First-principles data

DFT (r2SCAN) run on cubic Zn2Si (space group #225) (remark: without LO-TO splitting) finished: highest optical phonon frequency at Γ = 243 1/cm
rVV10 run on tetragonal ordered NbSi0.75Ge0.25S (space group #121), fixed Nb4Si3GeSe4 cell (remark: without LO-TO splitting) finished: highest optical phonon frequency at Γ = 451 1/cm
DFT (PBEsol) run on triclinic LiNa5Cl3Br3 (space group #1) finished: static dielectric constant ε0 = 4.1
DFT (r2SCAN) run on Ga4AlN2As3 (space group R3m) finished: unit-cell edge length a = 3.671 angstrom, c lattice constant = 45.49 angstrom, mass per unit volume = 5.244 g/cm³, mean nearest-neighbour distance = 2.168 angstrom
r2SCAN+D3(BJ)-ATM run on rhombohedral Ba3SiSe4O (space group #160) finished: mean electronic dielectric constant ε∞ = 4.776, n_avg (long-wavelength limit, mean over directions) = 2.186, extraordinary minus ordinary refractive index = -0.199
r2SCAN+rVV10 run on rhombohedral ordered Si0.25Ge0.75 (space group #160), (0001) in-plane biaxial strain of +3% (remark: doubtful: the gap is so narrow that the bands may be crossed or inverted) finished: calculated energy gap = 0.06 eV
r2SCAN+D3(BJ) run on rhombohedral zinc thioaluminate (ZnAl2S4) (space group #166) finished: average volume per atom = 19.9 Å³/atom; vs experiment: ZnAl2S4 (Fd-3m): volume = 17.88 Å³/atom (diffraction)
rMS-RPBEl run on B11 AuTi (space group #129), +2.4% uniaxial deformation along [001] finished: electronic density of states near the Fermi level (within about 0.2 eV) = 0.512 states/eV per atom, avg. Fermi velocity vF = 4.413 10⁵ m/s, strain energy Es = 3.127 meV/atom, σ (uniaxial, tension positive) = 2.610 GPa